DFT results

| Formula | Symmetry | Case | Functional | Remark | Result | lab value |
|---|---|---|---|---|---|---|
| Tl2C2O4 | P21/c | - | r2SCAN+rVV10 | - | volume 15.2 A^3/atom | volume = 15.88 Å³/atom (296 K, diffraction) |
| LiNdGe | P-62m | electrons | r2SCAN+SOC | The undoped crystal's own electrons and holes change the coefficient by 10 μV/K or more up to 10¹⁹ per cm³ at 300 K, up to 10²⁰ at 600 K and up to 10²⁰ at 900 K, and the second set's often at heavier doping and lower temperature too. Those values hang on the overlap, and on giving electrons and holes the same relaxation time. r2SCAN can close a real gap. In the DFT code and without spin-orbit coupling, HSE06 gives these bands no gap | 300 K Seebeck coefficient when doped to 1e+18 carriers per cubic centimeter -57 uV/K; 300 K Seebeck coefficient when doped to 1e+19 carriers per cubic centimeter -77 uV/K; 300 K Seebeck coefficient when doped to 1e+20 carriers per cubic centimeter -51 uV/K; 300 K Seebeck coefficient when doped to 1e+21 carriers per cubic centimeter -10 uV/K | - |
| MgSn(PO4)2 | C2/m | hole transport | r2SCAN+SOC | - | 900 K Seebeck coefficient when doped to 1e+18 carriers per cubic centimeter 794 uV/K; 900 K Seebeck coefficient when doped to 1e+19 carriers per cubic centimeter 595 uV/K; 900 K Seebeck coefficient when doped to 1e+20 carriers per cubic centimeter 397 uV/K; 900 K Seebeck coefficient when doped to 1e+21 carriers per cubic centimeter 199 uV/K | - |
| Ba2MgP2 | Cmc21 | - | HSE06+SOC | - | ni(900 K) 4.6e+15 cm^-3 | - |
| ZrAl4C4 | P-3m1 | - | r²SCAN | - | relative change in cell parameter a (%) for a relative volume change of 1% 0.32; Δc/c0 in percent at a ΔV/V0 of 1% 0.35 | - |
| Zn2Sn2As3P | C2 | - | r2SCAN+rVV10 | - | specific heat at constant volume at 298 K 0.298 kJ/(kg K) | - |
| HfZrO4 | I41/a | - | r²SCAN | - | vibrational Helmholtz free energy at 50 K 67 meV per atom; vibrational Helmholtz free energy at 100 K 66 meV per atom; vibrational Helmholtz free energy at 200 K 56 meV per atom; vibrational Helmholtz free energy at 298 K 39 meV per atom; vibrational Helmholtz free energy at 600 K -47 meV per atom; vibrational Helmholtz free energy at 1000 K -218 meV per atom | - |
| AgPdF6 | Cc | - | r2SCAN and HSE06 | - | maximum e33 over all directions 0.33 C/m²; abs(dh) 5.3 pC/N; effective g33 along the optimum direction 88.9 mV m/N; highest electromechanical coupling constant K² (thickness mode) 3.0 %; maximum effective transverse piezoelectric coefficient e31,f 0.53 C/m² | - |
| PbSn3Te4 | Cmmm | holes | HSE06+SOC | - | 600 K Seebeck coefficient when doped to 1e+18 carriers per cubic centimeter 60 uV/K; 600 K Seebeck coefficient when doped to 1e+19 carriers per cubic centimeter 147 uV/K; 600 K Seebeck coefficient when doped to 1e+20 carriers per cubic centimeter 161 uV/K; 600 K Seebeck coefficient when doped to 1e+21 carriers per cubic centimeter 67 uV/K | - |
| BaCaMgAs2 | Cmc21 | - | r2SCAN+SOC | The undoped crystal's own electrons and holes change the coefficient by 10 μV/K or more up to 10¹⁸ per cm³ at 900 K, and the second set's often at heavier doping and lower temperature too. Those values hang on the gap, and on giving electrons and holes the same relaxation time. r2SCAN usually makes a gap too narrow. HSE06 gives these bands a gap of 1.19 eV | intrinsic conductivity per unit relaxation time (σ/τ) at T = 600 K 0.00031 ×10¹⁸ per Ω m s; intrinsic conductivity per unit relaxation time (σ/τ) at T = 900 K 0.013 ×10¹⁸ per Ω m s | - |
| InGa2N3 | Cmc21 | - | r²SCAN | - | rms displacement of N along the a axis at 298 K 0.066 angstrom; root-mean-square displacement of nitrogen atoms along b at 298 K 0.066 angstrom; rms vibrational amplitude of nitrogen in the c direction at 298 K 0.068 angstrom | - |
| InGaWO6 | P-31c | at 600 K | r²SCAN | - | phonon frequency at 50% of cumulative κ_lat (grain size 100 nm) 68 cm⁻¹; phonon frequency at 90% of cumulative κ_lat (grain size 100 nm) 236 cm⁻¹ | - |